DFT results

With PET-MAD-S 1.6 (machine-learned potential), we obtain for TiHfN2 (P4/mmm, tetragonal) a volume of 11 Å³/atom.
With PBE0@PBE, we obtain for a sheet of monoclinic InSe (C2/m) (1 layer) an electron affinity of 3.1 eV. Measurements on InSe (layered, R3m) find an electron affinity of 4.45 eV (few layers).
Calculations on a (311) slab of Cu (Fm-3m, cubic) (4.3 Å film) with PET-MAD-S 1.6 (machine-learned potential) yield a surface energy of 1.9 J/m2. In experiments on Cu (Fm-3m), the mean surface energy is 1.72 J/m² (at melting point).
Calculations on a sheet of GeBiSbTe4 (Pm) (1 layer) with HSE06 yield a theoretical band gap of 0.6 eV. Measurements on bulk GeBiSbTe4 (trigonal, R-3m) find a band gap of 0.2 eV.